Computed values

Compound  Space group  System  experimental value  Method  Remark  Result
FeSi2  P4/mmm  (001) surface, 10.2 Å film  -  HSE06  -  average DOS within approximately ±0.2 eV of the Fermi level 0.384 states/eV per atom
zinc cadmium mercury telluride (ZnCdHg₂Te₄)  P4̄2m, No. 111  -  -  HSE06  doubtful: it includes the strain energy of another functional's geometry  mixing enthalpy with respect to P4̄3m ZnHg₃Te₄ and P4̄3m ZnCd₃Te₄ 0.745 meV/atom
scandium tin nitride (Sc₂SnN)  R3̄m, No. 166  -  -  optB88-vdW  -  average DOS within approximately ±0.2 eV of the Fermi level 0.289 states/eV per atom; mean Fermi velocity ⟨vF⟩ 5.336 10⁵ m/s
LiNbOsSn  F-43m  (110) surface, 8.9 Å film  -  PET-MAD-S 1.6 (machine-learned potential)  -  surface energy γ 1.57 J/m^2
yttrium tin nitride (Y₂SnN)  P6₃/mmc, No. 194  substitutional carbon on the nitrogen site, 1 out of 8  -  MS0  -  average DOS within approximately ±0.4 eV of the Fermi level 0.336 states/eV per atom
ordered BaS₀.₈Te₀.₂  I4/m, No. 87  -  -  r2SCAN  -  V/N 35.3 Å³/atom
copper gallium iron sulfide (Cu₄Ga₃FeS₈)  C2, No. 5  -  -  MACE-MPA-0 (machine-learned potential)  -  Debye characteristic temperature from elastic data 329.7 K
Rb2CuAuCl2Br4  I4/mmm  -  -  DSH  -  calculated maximum gap around the Fermi energy 2.142 eV; calculated energy of the lowest unoccupied state relative to the highest occupied state 1.155 eV
K₂VCl₃F  Immm, No. 71  -  -  PET-OMat-S+D3(BJ) (machine-learned potential)  not the ground state  Voigt–Reuss–Hill shear modulus 15.51 GPa; Hill-averaged Young's modulus 40.08 GPa; Poisson's ratio (Hill) 0.292; longitudinal sound velocity vl (polycrystalline) 4.549 km/s; polycrystalline shear wave velocity 2.467 km/s; Debye characteristic temperature from elastic data 285.4 K
YAuOSe  Cmme, No. 67  substitutional nitrogen on the oxygen site, 1 out of 8  -  HSE06  doubtful: the k-mesh, or the interpolation on it, may be too coarse  calculated maximum gap around the Fermi energy 1.228 eV
thallium tin chloride (TlSnCl₃)  R3c, No. 161  substitutional bismuth on the tin site, 1 out of 6  -  PBEsol  doubtful: the moment doesn't fit the electron count, so bands are partly filled on this k-mesh  total magnetic moment per cell 0.556 μ_B; maximum atom-resolved spin moment 0.163 μ_B
Pu-Pt-In compound Pu₂Pt₂In  P4/mbm, No. 127  (100) slab, 7.6-Å-thick slab  -  PBEsol  not the ground state  calculated band gap 0.00 eV
indium telluride (InTe)  -  neutral indium vacancy defect in a sheet, 36-site supercell  -  LDA  doubtful  workfunction 5.32 eV
Ga₆P₂As₃Sb  Pmm2, No. 25  neutral phosphorus vacancy defect, 24-atom host supercell, chemical potentials taken from the elemental phases  -  MACE-MPA-0+D3(BJ) (machine-learned potential)  -  E_form 2.61 eV
strontium copper oxide (SrCuO₄)  P1̄, No. 2  -  -  LDA+U  -  calculated Eg^dir 0.955 eV
W-Cr compound WCr  Imma, No. 74  -  -  LDA  doubtful: it includes the strain energy of another functional's geometry  formation energy per atom 0.10 eV atom⁻¹
Mg-Zr-Al compound MgZr₁₂Al₃  P4/mmm, No. 123  substitutional tin on the aluminum site (site 1 of 2), 1 out of 6  -  HSE06  doubtful: it includes the strain energy of another functional's geometry  substitutional energy -0.35 eV
SnSi₅Ge₆  P2, No. 3  neutral silicon self-interstitial, 24-site supercell  -  LDA  doubtful  total magnetic moment per cell 0.000 μ_B
Ag-Al compound Ag₅Al₃  C2/m, No. 12  (100) slab, 9.2-Å-thick slab  -  PBEsol  -  surface energy γ 0.98 J/m^2
Zr-Pd-Ag compound ZrPdAg  P4/nmm, No. 129  substitutional tungsten on the zirconium site, 1 out of 8  -  r2SCAN  doubtful  substitutional energy 1.31 eV
hafnium zinc carbide (Hf₂ZnC)  R3̄m, No. 166  (112̄0) slab, 9.7-Å-thick slab  -  MS-B86bl  -  average DOS within approximately ±0.2 eV of the Fermi level 0.632 states/eV per atom
strontium telluride (SrTe)  P6₃/mmc, No. 194  (101̄0) slab, 11.9-Å-thick slab  bulk SrTe (Fm-3m): smallest direct gap 3.6 eV (optical spectroscopy)  HISS+SOC  -  calculated band gap 2.69 eV
MgLu2Ge2  P4/mbm  (100) surface, 10.6 Å film  -  r2SCAN  -  surface energy γ 1.52 J/m^2
Pb7HgTe8  Pmmm  Bi substituting for Te (site 1 of 5), 1 in 16  -  r2SCAN  -  unit-cell edge length a 4.568 Å; b lattice parameter 6.494 Å; c lattice constant 18.31 Å; mean distance between the dopant and its 6 nearest neighbours 3.216 Å; relative variation of the volume per atom -0.402 %